First-principles data

Calculations on WSnS4 [Pmmn] with rev-vdW-DF2 yield an average volume per atom of 21.0 Å³ per atom.

With r2SCAN meta-GGA, we obtain for Au2BiIn3Pd10 [#47] an average volume per atom of 16.7 Å³ per atom.

With r2SCAN meta-GGA, we obtain for LaInS2 [R-3m] (at 1.5 GPa) an average volume per atom of 28.1 Å³ per atom.

With PET-OMat-S+D3(BJ) (machine-learned potential), we obtain for S5TeTiW2 [#8] ((001)-plane biaxial strain: +1%) an average volume per atom of 19.2 Å³ per atom.

Calculations on CdHg3Se5Zn [#44] with GGA-PBEsol yield an average volume per atom of 27.4 Å³ per atom.

Calculations on Ag2CuIn2Pt [#156] with GGA-PBEsol yield an average volume per atom of 16.9 Å³ per atom.

Calculations on CrNi2Al [Fm-3m] with SevenNet-0 (machine-learned potential) yield an average volume per atom of 12.1 Å³ per atom.

As measured, AgInTe2 (I-42d) has a volume of 33.02 Å³/atom (diffraction). With r2SCAN meta-GGA, we obtain for silver indium ditelluride [#156] an average volume per atom of 34.4 Å³ per atom.

With GGA-PBEsol, we obtain for ZrNbV2N4 [P4/mmm] an average volume per atom of 10.0 Å³ per atom.

With r2SCAN meta-GGA, we obtain for MgS2Se2Sn3 [#166] an average volume per atom of 24.3 Å³ per atom.

With r2SCAN meta-GGA, we obtain for CdPb2Se4Zn [#6] an average volume per atom of 31.6 Å³ per atom.

With r2SCAN meta-GGA, we obtain for NaHCl2 [Pnnm] (+3% uniaxial strain along [010]) an average volume per atom of 20.7 Å³ per atom.